First-principles data

[DFT (LDA)] GeGa2Se4 (R-3m): atomic volume = 21.5 A^3/atom
[rSCAN] YGa6 (Pm-3m): atomic volume = 28.9 A^3/atom; vs expt.: YGa6 (P4/nbm): volume = 19.07 Å³/atom (diffraction)
[vdW-DF-cx] Nb (Fm-3m, cubic): atomic volume = 18.3 A^3/atom; vs expt.: Nb (Im-3m): volume = 18.07 Å³/atom (diffraction)
[DFT-PBE] Na2Be3S4 (P-6m2): atomic volume = 20.2 A^3/atom